{"compound": "HfNb6Mo2", "space_group": "C2/m", "method": "r2SCAN+DMFT at 600 K with a fixed double counting, paramagnetic", "paramagnetic DMFT band gap [eV]": 0.0, "mass enhancement m*/m from DFT+DMFT": 1.07, "Sommerfeld coefficient γ per formula unit from DMFT [mJ/(mol K²)]": 23.5, "DMFT instantaneous local magnetic moment [μ_B]": 1.719, "long-time μ_loc (DMFT) [μ_B]": 0.09}
{"compound": "BaO₃", "space_group": "P4̄2₁m, no. 113", "method": "r2SCANh", "calculated bandgap energy [eV]": 3.87}
{"compound": "ordered MgSe₀.₅S₀.₅", "space_group": "P4̄m2, no. 115", "method": "r2SCAN+rVV10", "rigidity modulus [GPa]": 19, "tensile modulus [GPa]": 51}
{"compound": "Fe₃O₂(O₂)₃", "space_group": "R3̄m, no. 166", "method": "r2SCAN+U", "maximum on-site magnetic moment [μ_B]": 3.86, "net magnetization [T]": 0.00, "magnitude of the spin polarisation P at the Fermi energy [%]": 0.00, "energy of the lowest non-ferromagnetic order relative to the ferromagnetic state [meV per magnetic atom]": -168}
{"compound": "Ti3InO", "space_group": "Cmcm", "system": "(130) surface", "method": "r²SCAN", "work function Φ [eV]": 3.85}
{"compound": "Gd₃As₂Te", "space_group": "P3̄m1, no. 164", "method": "r²SCAN", "remark": "the magnetic order is undecided", "maximum on-site magnetic moment [μ_B]": 7.06, "net magnetization [T]": 0.00, "magnitude of the spin polarisation P at the Fermi energy [%]": 0.00, "energy of the lowest non-ferromagnetic order relative to the ferromagnetic state [meV per magnetic atom]": -14}
{"compound": "sulvanite-type copper tantalum telluride", "method": "derived from r2SCAN and from the RPA on formation and cohesion (on r2SCAN's orbitals)", "ΔEf(RPA) − ΔEf(DFT) [eV atom⁻¹]": -0.014}
{"compound": "TmTiGe", "space_group": "P4/nmm, no. 129", "method": "r2SCAN+DMFT at 600 K with a fixed double counting", "remark": "4f levels left out", "magnetic-ion PDOS normalized to the total DOS at the poorer DMFT gap edge (0 when the gap is absent or determined by a wide band) [%]": 0.00}
{"compound": "Ca2NH", "space_group": "R-3m", "method": "r²SCAN", "incompressibility [GPa]": 55}
{"compound": "CdCrO(AsO₄)", "space_group": "C2/c, no. 15", "method": "the RPA on the spins' coupling (on r2SCAN+U's orbitals)", "FM stabilisation energy in the random-phase approximation (RPA) [meV per magnetic atom]": -28, "single-anion-mediated magnetic coupling from the RPA [meV]": -13.8}
{"compound": "Ca7Sb3N2", "space_group": "I4/mmm", "method": "r2SCAN+rVV10", "mean atomic volume [Å3/atom]": 24.4}
{"compound": "YPt₅Ga₂", "space_group": "I4/mmm, no. 139", "method": "r²SCAN", "rigidity modulus [GPa]": 63.4, "tensile modulus [GPa]": 171}
{"compound": "Zn₃CrN₄", "space_group": "Pmn2₁, no. 31", "method": "r²SCAN", "incompressibility [GPa]": 169}
{"compound": "Cs₂Pb₂O₃", "space_group": "I2₁3, no. 199", "system": "(100)-oriented surface", "method": "r2SCAN+rVV10", "valence band maximum below the vacuum level [eV]": 2.32}
{"compound": "cesium dodecaborate", "space_group": "Fm3̄, no. 202", "method": "r²SCAN", "mass density [g cm⁻³]": 1.89, "signed distance to the hull of all other phases (positive above) [meV atom⁻¹]": -182, "cohesive energy per atom [eV atom⁻¹]": 4.42}
{"compound": "Y₂Ir₁₂Si₇", "space_group": "P3̄, no. 147", "method": "r²SCAN", "rigidity modulus [GPa]": 120, "tensile modulus [GPa]": 310}
{"compound": "V₈Ga₄CN₃", "space_group": "P3̄m1, no. 164", "method": "r²SCAN", "net magnetic moment μ [μ_B/atom]": 0.00}
{"compound": "AlZrN₂", "space_group": "P4/mmm, no. 123", "method": "r²SCAN", "formation energy [eV atom⁻¹]": -1.28}
{"compound": "Sr2FeH6", "space_group": "Fm-3m", "system": "(111) surface, no spin", "method": "r²SCAN", "γ_surf [J/m²]": 0.57}
{"compound": "Ca₅Ni₃", "space_group": "I4/mcm, no. 140", "method": "r²SCAN", "mass density [g cm⁻³]": 3.17, "signed distance to the hull of all other phases (positive above) [meV atom⁻¹]": 93, "cohesive energy per atom [eV atom⁻¹]": 3.05, "electronic density of states at the Fermi level N(EF) [per eV per atom]": 0.61}
{"compound": "β-silicon nitride", "space_group": "P6₃/m, no. 176", "method": "HSE06", "calculated minimum vertical gap between the valence and conduction bands [eV]": 6.03, "mass density [g cm⁻³]": 3.21, "signed distance to the hull of all other phases (positive above) [meV atom⁻¹]": -511, "expt.": "density = 3.1 g/cm³ (β, ceramic, hot-pressed); Si3N4 (cubic spinel, Fd-3m): band gap = 4.8 eV (powder, soft X-ray absorption and emission spectroscopy)"}
{"compound": "perovskite lanthanum rhodate", "method": "HSE06", "calculated bandgap energy [eV]": 2.14, "expt.": "band gap = 1.35 eV"}
{"compound": "AcSb", "space_group": "Fm3̄m, no. 225", "method": "r2SCAN+rVV10", "energy of the zinc blende (B3) polymorph relative to this phase [meV atom⁻¹]": 594}
{"compound": "LaPd₂Sb₂", "space_group": "P4/nmm, no. 129", "system": "(112)-oriented surface", "method": "r²SCAN", "γ_surf [J/m²]": 0.74}
{"compound": "ditungsten trinitride", "space_group": "Cm, no. 8", "method": "r²SCAN", "incompressibility [GPa]": 287}
{"compound": "ErTaO4", "space_group": "P2/c", "method": "r²SCAN", "remark": "4f moments left out", "net magnetic moment μ [μ_B/atom]": 0.00}
{"compound": "CuSbS", "space_group": "Pnma", "method": "r2SCAN+rVV10", "mean atomic volume [Å3/atom]": 22.1}
{"compound": "Li₅Fe₄Si₆O₂₀", "space_group": "P1, no. 1", "method": "r2SCAN+U", "mass density [g cm⁻³]": 2.97, "signed distance to the hull of all other phases (positive above) [meV atom⁻¹]": 58}
{"compound": "Co₃MnO₈", "space_group": "P6₃mc, no. 186", "method": "PBEsol+DMFT at 600 K", "proportion of states on the magnetic ions at that gap's poorer edge [%]": 0.00}
{"compound": "TaIr₂Zn", "space_group": "I4/mmm, no. 139", "method": "r²SCAN", "formation energy [eV atom⁻¹]": -0.64}
{"compound": "aluminum antimonide", "method": "r2SCAN+rVV10, at 300 K with vibrations", "r2SCAN volume at room temperature including vibrational effects [Å3/atom]": 29.36, "expt.": "volume = 28.86 Å³/atom (diffraction)"}
{"compound": "chalcopyrite copper gallium diselenide", "method": "HSE06", "calculated minimum vertical gap between the valence and conduction bands [eV]": 1.36, "mass density [g cm⁻³]": 5.46, "signed distance to the hull of all other phases (positive above) [meV atom⁻¹]": -93, "expt.": "band gap = 1.68 eV (chalcopyrite, 300 K), density = 5.56 g/cm³ (chalcopyrite)"}